monoclinic Mo₂Na₂O₇ (#4); r²SCAN+rVV10; calculated direct gap E_g^dir: 2.67 eV
cubic CsClO4 (F-43m); HSE06; calculated direct gap E_g^dir: 7.39 eV
monoclinic SbBO₃ (#9); HSE06; calculated direct gap E_g^dir: 5.54 eV
tetragonal PbS₂C₂N₂ (#115); HSE06; calculated direct gap E_g^dir: 3.27 eV
Cs4WO5 (C2); HSE06; calculated direct gap E_g^dir: 4.53 eV
rhombohedral Hg₂BiHoO₆ (#148); HSE06 (remark: 4f levels left out); calculated direct gap E_g^dir: 1.88 eV
orthorhombic CuMgP (#62); HSE06; calculated direct gap E_g^dir: 1.44 eV
monoclinic Ta₂BiYO₈ (#3); HSE06; calculated direct gap E_g^dir: 4.47 eV
Zn3TeO6 (R3); HSE06; calculated direct gap E_g^dir: 3.36 eV; calculated density: 6.47 g/cc; energy relative to competing phases: 41 meV per atom
Na3SbS3 (R3c); r²SCAN+rVV10; calculated direct gap E_g^dir: 2.89 eV
monoclinic GaTe; HSE06; calculated direct gap E_g^dir: 1.70 eV [observed: band gap 1.7 eV (monoclinic)]
triclinic GaHgF₄ (#2); HSE06; calculated direct gap E_g^dir: 3.92 eV; calculated energy gap including spin-orbit interaction: 3.55 eV
trigonal CsSb₃Te₂ (#164); HSE06; calculated direct gap E_g^dir: 0.57 eV
orthorhombic AlSeCl (#62); r²SCAN+rVV10; calculated direct gap E_g^dir: 4.16 eV
trigonal Cd₂CaP₂ (#164); HSE06; calculated direct gap E_g^dir: 1.60 eV [observed: band gap 1.58 eV (powder, photoluminescence)]
NbNBr2 (P21/m); r²SCAN+rVV10; calculated direct gap E_g^dir: 1.69 eV
RbSn2Cl5 (I4/mcm); HSE06; calculated direct gap E_g^dir: 3.88 eV
Na5InO4 (Pmmn); HSE06; calculated direct gap E_g^dir: 3.31 eV
rhombohedral Al₂MgSe₄ (#166); HSE06; calculated direct gap E_g^dir: 2.09 eV
tetragonal TaLi₃O₄ (#139); r²SCAN; calculated direct gap E_g^dir: 2.17 eV [observed: TaLi3O4 (alloy, Fm-3m): smallest direct gap 4.95 eV (diffuse reflectance)]
orthorhombic LiIO₂F₂ (#74); HSE06; calculated direct gap E_g^dir: 5.50 eV
K2TiOF4 (P4mm); HSE06; calculated direct gap E_g^dir: 5.62 eV
tetragonal GaInNa₂O₄ (#82); HSE06; calculated direct gap E_g^dir: 3.64 eV; calculated density: 4.24 g/cc; energy relative to competing phases: 72 meV per atom
beta-Ga₂Se₃ (#9); HSE06; calculated direct gap E_g^dir: 2.14 eV [observed: band gap 1.98 eV (β, 300 K, electrical)]